Relaxed structures from a DFT study of Br on N's site in BN (F-43m)

They can include metastable forms and reference structures, such as a clean host or a free molecule. Learned potentials proposed many of the starting structures, and made any amorphous part.

A periodic cell (B64BrN63, charge -1, net moment 1 μB), relaxed in DD-RSH-CAM with forces of up to 0.18 eV/Å left:
128
Lattice="-7.2194 0 7.2194 0 7.2194 7.2194 -7.2194 7.2194 0" pbc="T T T"
B -3.614 1.805 1.809
B -5.418 3.609 1.817
B -1.83 3.627 1.81
B -3.596 5.389 1.815
B -0.152 1.952 1.967
B -5.274 7.066 1.978
N -2.711 2.712 2.705
N -4.513 4.506 2.711
N -6.307 6.288 2.744
N -8.162 8.14 2.747
B -5.409 1.817 3.608
B -1.83 1.806 3.638
B -7.211 3.639 3.629
B -3.617 3.607 3.604
B -0.003 3.636 3.637
B -1.806 5.414 3.608
B -10.827 7.22 3.61
B -7.223 7.216 3.628
B -3.591 7.212 3.644
B -5.418 9.021 3.63
B -5.447 5.368 3.66
N -4.466 2.681 4.457
N -2.708 4.511 4.51
N -6.38 4.558 4.465
N -8.136 6.329 4.511
N -4.516 6.311 4.518
N -9.911 8.114 4.506
N -6.318 8.121 4.518
N -8.12 9.929 4.514
B -5.407 0.002 5.406
B -3.587 1.813 5.399
B -9.024 3.611 5.413
B -10.83 5.416 5.414
B -7.208 5.395 5.386
B -3.621 5.422 5.42
B -0.021 5.409 5.411
B -9.023 7.219 5.41
B -5.414 7.208 5.421
B -1.821 7.202 5.409
B -7.222 9.024 5.421
B -3.612 9.02 5.416
B -9.015 10.823 5.419
B -5.419 10.831 5.415
B -5.12 3.349 5.678
N -6.405 2.722 6.304
N -8.134 4.518 6.315
N -4.466 4.564 6.343
N -9.925 6.315 6.318
N -6.317 6.313 6.314
N -2.734 6.317 6.31
N -11.679 8.099 6.27
N -8.117 8.117 6.318
N -4.516 8.123 6.317
N -9.879 9.929 6.312
N -6.316 9.925 6.317
N -8.123 11.706 6.311
B -5.029 2.211 6.818
B -0.33 6.894 6.897
B -7.231 3.617 7.206
B -9.024 5.413 7.214
B -5.405 5.418 7.209
B -1.816 5.404 7.206
B -10.819 7.222 7.218
B -7.215 7.213 7.216
B -3.619 7.212 7.217
B -9.011 9.03 7.217
B -5.415 9.023 7.223
B -1.824 9.022 7.219
B -7.225 10.823 7.22
B -3.614 10.826 7.221
B -10.8 10.852 7.218
B -5.417 12.621 7.221
N -8.164 2.74 8.145
N -9.93 4.511 8.123
N -6.317 4.511 8.116
N -11.701 6.282 8.144
N -8.123 6.315 8.12
N -4.514 6.319 8.126
Br -13.523 8.126 8.081
N -9.924 8.123 8.122
N -6.317 8.121 8.121
N -2.714 8.121 8.121
N -8.117 9.925 8.127
N -4.515 9.926 8.122
N -11.678 9.977 8.144
N -9.913 11.735 8.126
N -6.321 11.731 8.122
N -8.172 13.492 8.132
B -5.407 3.62 9.02
B -7.219 5.414 9.023
B -9.023 7.218 9.029
B -5.411 7.218 9.026
B -1.818 7.215 9.027
B -10.821 9.03 9.027
B -7.217 9.03 9.032
B -9.026 10.838 9.025
B -10.823 12.631 9.021
B -7.23 12.626 9.033
N -8.127 4.516 9.926
N -9.925 6.311 9.929
N -6.317 6.317 9.923
N -8.123 8.124 9.925
N -4.514 8.119 9.922
N -9.927 9.927 9.928
N -6.318 9.93 9.927
N -11.733 11.736 9.927
N -8.137 11.731 9.917
N -9.933 13.539 9.926
N -11.695 8.103 9.974
N -13.554 9.964 9.968
B -5.415 5.415 10.828
B -7.223 7.22 10.826
B -9.028 9.029 10.831
B -10.83 10.831 10.828
B -9.025 12.636 10.827
N -8.13 6.313 11.701
N -9.933 8.119 11.729
N -6.319 8.127 11.733
N -11.735 9.926 11.733
N -8.137 9.93 11.723
N -13.539 11.731 11.729
N -9.932 11.732 11.731
N -11.73 13.533 11.725
B -7.239 9.041 12.63
N -8.183 8.128 13.49
N -9.936 9.927 13.536
N -11.733 11.728 13.536
N -13.524 13.49 13.492

A periodic cell (B64BrN63, charge -2), relaxed in DD-RSH-CAM with forces of up to 0.15 eV/Å left:
128
Lattice="-7.2194 0 7.2194 0 7.2194 7.2194 -7.2194 7.2194 0" pbc="T T T"
B -3.613 1.804 1.809
B -5.418 3.609 1.81
B -1.821 3.63 1.816
B -3.593 5.39 1.816
B -0.14 1.954 1.965
B -5.274 7.067 1.964
N -2.708 2.711 2.707
N -4.514 4.503 2.709
N -6.306 6.29 2.737
N -8.157 8.141 2.746
B -5.409 1.811 3.611
B -7.211 3.641 3.627
B -3.614 3.608 3.606
B -10.823 7.215 3.612
B -7.223 7.217 3.626
B -3.596 7.212 3.636
B -9.038 9.028 3.638
B -5.411 9.023 3.625
B -5.453 5.371 3.654
N -4.465 2.679 4.46
N -2.706 4.511 4.51
N -6.387 4.564 4.453
N -8.134 6.329 4.512
N -4.52 6.31 4.516
N -9.906 8.116 4.506
N -6.316 8.12 4.514
N -8.114 9.93 4.515
B -7.205 5.391 5.38
B -3.624 5.42 5.42
B -12.613 7.206 5.411
B -9.021 7.219 5.407
B -5.415 7.209 5.418
B -1.838 7.218 5.395
B -10.8 9.03 5.401
B -7.218 9.03 5.418
B -3.613 9.022 5.409
B -9.008 10.819 5.42
B -5.106 3.328 5.694
B -0.307 5.692 5.695
N -6.404 2.726 6.298
N -8.133 4.517 6.313
N -4.468 4.555 6.343
N -9.918 6.312 6.316
N -6.316 6.312 6.311
N -2.754 6.319 6.311
N -11.662 8.098 6.269
N -8.113 8.114 6.316
N -4.52 8.125 6.317
N -9.876 9.922 6.313
N -6.316 9.928 6.311
N -8.163 11.682 6.343
B -5.026 2.197 6.822
B -0.385 6.822 6.823
B -7.227 3.617 7.205
B -9.02 5.413 7.214
B -5.406 5.413 7.21
B -1.83 5.394 7.22
B -10.813 7.218 7.217
B -7.213 7.213 7.215
B -3.625 7.212 7.215
B -9.006 9.027 7.215
B -5.42 9.028 7.216
B -1.82 9.021 7.217
B -7.225 10.826 7.21
B -10.795 10.852 7.225
N -8.163 2.743 8.144
N -9.926 4.51 8.123
N -6.312 4.507 8.115
N -11.688 6.278 8.144
N -8.118 6.314 8.119
N -4.517 6.319 8.126
Br -13.535 8.122 8.077
N -9.918 8.121 8.121
N -6.316 8.119 8.122
N -2.714 8.12 8.121
N -8.115 9.922 8.126
N -4.514 9.926 8.118
N -11.673 9.969 8.141
N -9.926 11.729 8.137
N -6.32 11.733 8.115
N -8.177 13.492 8.142
B -7.214 5.411 9.03
B -9.019 7.217 9.027
B -5.414 7.212 9.031
B -1.816 7.215 9.025
B -10.817 9.026 9.024
B -7.217 9.029 9.03
B -12.619 10.833 9.023
B -9.025 10.836 9.024
B -10.825 12.625 9.023
B -7.231 12.627 9.023
N -8.118 4.518 9.929
N -9.924 6.31 9.925
N -6.315 6.311 9.926
N -8.121 8.124 9.923
N -4.511 8.117 9.924
N -9.921 9.923 9.925
N -6.317 9.929 9.926
N -11.714 11.732 9.913
N -8.137 11.729 9.913
N -9.931 13.538 9.926
N -11.695 8.1 9.965
N -13.546 9.951 9.956
B -9.019 5.413 10.826
B -7.223 7.21 10.83
B -9.028 9.028 10.829
B -10.828 10.825 10.824
B -12.641 12.6 10.847
B -9.024 12.637 10.824
B -14.4 10.869 10.873
N -8.168 6.344 11.68
N -9.948 8.126 11.723
N -6.317 8.121 11.735
N -11.717 9.911 11.731
N -8.135 9.929 11.72
N -13.466 11.676 11.674
N -9.925 11.73 11.726
N -11.717 13.531 11.72
B -7.237 9.035 12.63
B -12.646 10.849 12.6
B -9.023 10.828 12.629
B -10.828 12.632 12.629
N -8.189 8.14 13.488
N -9.934 9.928 13.536
N -11.719 11.724 13.532
N -13.447 13.515 13.517
B -10.832 10.828 14.433
B -12.625 12.624 14.425

A periodic cell (B64BrN63, charge +1, atomic moments summing to 0.6 μB), relaxed in r2SCAN:
128
Lattice="-7.2194 0 7.2194 0 7.2194 7.2194 -7.2194 7.2194 0" pbc="T T T"
B -1.826 3.627 1.83
B -3.583 5.383 1.814
B -5.239 7.039 1.975
B -0.354 2.153 2.164
N -2.741 2.711 2.716
N -4.513 4.505 2.713
N -6.307 6.279 2.74
N -8.174 8.107 2.756
B -1.826 1.821 3.632
B -3.617 3.607 3.614
B -0.022 3.627 3.632
B -9.027 5.413 3.613
B -5.41 5.386 3.639
B -1.807 5.417 3.614
B -7.229 7.219 3.635
B -3.585 7.211 3.639
B -5.418 9.029 3.635
N -4.513 2.709 4.508
N -6.32 4.511 4.512
N -2.71 4.51 4.514
N -8.125 6.313 4.517
N -4.511 6.312 4.52
N -9.935 8.12 4.518
N -6.322 8.123 4.515
N -8.132 9.932 4.544
B -3.584 1.807 5.39
B -5.409 3.635 5.39
B -7.224 5.416 5.421
B -3.611 5.412 5.417
B -0.007 5.384 5.39
B -9.027 7.22 5.42
B -5.417 7.218 5.423
B -1.834 7.21 5.39
B -7.228 9.028 5.43
B -3.615 9.023 5.421
B -9.027 10.827 5.425
B -5.419 10.827 5.419
N -6.306 2.738 6.278
N -8.125 4.513 6.316
N -4.511 4.518 6.314
N -9.928 6.314 6.318
N -6.32 6.316 6.318
N -2.716 6.312 6.314
N -11.697 8.125 6.279
N -8.124 8.118 6.32
N -4.515 8.12 6.318
N -9.924 9.929 6.316
N -6.318 9.925 6.32
N -8.128 11.725 6.317
B -5.235 1.97 7.037
B -0.168 7.038 7.039
B -7.227 3.628 7.222
B -3.585 3.634 7.215
B -9.026 5.413 7.224
B -5.416 5.418 7.221
B -1.833 5.387 7.216
B -10.805 7.216 7.22
B -7.222 7.218 7.223
B -3.618 7.217 7.221
B -9.02 9.024 7.219
B -5.418 9.022 7.223
B -1.827 9.027 7.222
B -7.224 10.82 7.219
B -3.613 10.826 7.225
B -5.415 12.605 7.22
N -8.169 2.751 8.112
N -9.933 4.514 8.122
N -6.321 4.512 8.123
N -11.699 6.279 8.131
N -8.124 6.316 8.122
N -4.515 6.316 8.122
N -9.924 8.119 8.121
N -6.32 8.119 8.122
N -2.712 8.122 8.124
N -8.123 9.924 8.122
N -4.516 9.924 8.122
N -11.697 9.956 8.106
N -9.929 11.73 8.122
N -6.318 11.724 8.122
N -8.154 13.499 8.108
Br -13.574 8.156 8.153
B -5.416 3.628 9.032
B -7.226 5.423 9.033
B -3.616 5.416 9.028
B -9.02 7.214 9.029
B -5.417 7.218 9.027
B -1.828 7.217 9.033
B -10.807 9.021 9.024
B -7.22 9.02 9.025
B -3.623 9.026 9.034
B -9.024 10.825 9.025
B -5.414 10.82 9.029
B -7.221 12.606 9.025
N -8.13 4.542 9.935
N -9.923 6.313 9.932
N -6.318 6.316 9.927
N -8.123 8.12 9.926
N -4.516 8.118 9.927
N -9.927 9.924 9.925
N -6.32 9.924 9.927
N -11.731 11.732 9.926
N -8.124 11.727 9.925
N -9.932 13.532 9.927
N -11.697 8.106 9.96
N -13.526 9.974 9.974
B -5.418 5.413 10.831
B -7.223 7.214 10.824
B -3.613 7.219 10.831
B -9.025 9.021 10.828
B -5.413 9.024 10.824
B -10.833 10.828 10.832
B -7.221 10.825 10.828
N -8.127 6.314 11.727
N -9.929 8.12 11.731
N -6.318 8.119 11.727
N -11.732 9.925 11.736
N -8.124 9.924 11.728
N -13.538 11.735 11.737
N -9.929 11.729 11.731
N -11.733 13.533 11.729
B -5.414 7.214 12.609
B -7.221 9.022 12.61
B -9.027 10.827 12.637
B -10.831 12.631 12.636
N -8.157 8.106 13.498
N -9.932 9.925 13.535
N -11.733 11.727 13.537
N -13.545 13.498 13.5

A periodic cell (B64BrN63, charge -1, atomic moments summing to 0.6 μB), relaxed in r2SCAN with forces of up to 0.21 eV/Å left:
128
Lattice="-7.2194 0 7.2194 0 7.2194 7.2194 -7.2194 7.2194 0" pbc="T T T"
B -3.611 1.806 1.809
B -5.415 3.61 1.804
B -1.818 3.634 1.815
B -0.138 1.956 1.975
B -5.266 7.075 1.963
N -2.708 2.713 2.709
N -4.507 4.508 2.707
N -6.301 6.281 2.748
N -8.156 8.139 2.753
B -5.411 1.805 3.607
B -7.219 3.61 3.609
B -3.608 3.61 3.608
B -5.412 5.389 3.637
B -10.825 7.215 3.611
B -7.217 7.222 3.629
B -3.585 7.218 3.637
B -9.042 9.031 3.642
B -5.411 9.029 3.628
N -4.504 2.711 4.482
N -6.315 4.513 4.51
N -2.707 4.513 4.51
N -8.118 6.317 4.514
N -4.514 6.315 4.514
N -9.919 8.124 4.51
N -6.316 8.122 4.518
N -8.118 9.931 4.518
B -3.594 1.822 5.409
B -9.024 3.608 5.414
B -5.394 3.614 5.412
B -7.215 5.413 5.415
B -3.619 5.42 5.419
B -9.022 7.223 5.416
B -5.412 7.22 5.421
B -1.826 7.21 5.4
B -7.22 9.036 5.421
B -9.013 10.821 5.419
B -0.286 5.671 5.672
N -6.332 2.753 6.273
N -8.121 4.516 6.317
N -4.511 4.537 6.311
N -9.917 6.316 6.317
N -6.318 6.318 6.317
N -2.756 6.314 6.312
N -11.67 8.113 6.271
N -8.118 8.12 6.318
N -4.517 8.127 6.318
N -9.901 9.927 6.31
N -6.317 9.93 6.315
N -8.166 11.679 6.341
B -0.382 6.812 6.815
B -5.087 2.128 6.898
B -7.218 3.623 7.221
B -3.6 3.619 7.207
B -9.02 5.417 7.221
B -5.409 5.42 7.221
B -1.831 5.393 7.216
B -10.81 7.221 7.219
B -7.218 7.221 7.223
B -3.622 7.213 7.217
B -9.016 9.032 7.218
B -5.419 9.031 7.217
B -1.814 9.022 7.217
B -7.228 10.826 7.209
N -8.152 2.741 8.142
N -9.923 4.513 8.123
N -6.314 4.512 8.123
N -11.689 6.285 8.144
N -8.119 6.317 8.122
N -4.517 6.319 8.127
Br -13.553 8.113 8.068
N -9.921 8.123 8.122
N -6.317 8.123 8.122
N -2.709 8.121 8.123
N -8.12 9.925 8.126
N -4.511 9.928 8.12
N -11.684 9.969 8.136
N -9.941 11.728 8.127
N -6.317 11.733 8.117
N -8.172 13.488 8.144
B -10.805 5.398 9.03
B -7.216 5.416 9.036
B -9.02 7.22 9.029
B -5.416 7.214 9.032
B -10.816 9.029 9.028
B -7.223 9.026 9.026
B -12.624 10.838 9.034
B -9.031 10.832 9.021
B -10.828 12.625 9.025
B -7.227 12.624 9.02
B -9.031 14.432 9.027
N -8.121 4.518 9.93
N -9.923 6.312 9.925
N -6.316 6.315 9.927
N -8.121 8.125 9.923
N -4.51 8.12 9.925
N -9.921 9.925 9.927
N -6.317 9.927 9.923
N -11.718 11.733 9.92
N -8.121 11.727 9.928
N -9.927 13.536 9.928
N -11.694 8.106 9.966
N -13.547 9.957 9.964
B -9.017 5.416 10.824
B -7.224 7.208 10.827
B -9.027 9.023 10.829
B -10.829 10.828 10.827
B -9.024 12.632 10.828
B -14.408 10.878 10.881
B -12.645 12.607 10.851
N -8.166 6.341 11.675
N -9.942 8.13 11.726
N -6.314 8.117 11.733
N -11.719 9.916 11.732
N -8.124 9.93 11.724
N -13.479 11.691 11.69
N -9.922 11.731 11.731
N -11.715 13.532 11.723
B -10.831 9.026 12.63
B -7.227 9.022 12.625
B -12.648 10.852 12.608
B -10.829 12.633 12.633
B -12.613 14.422 12.628
N -8.172 8.145 13.491
N -9.928 9.929 13.537
N -11.718 11.725 13.535
N -13.442 13.52 13.522
B -10.829 10.83 14.434
B -12.621 12.625 14.426
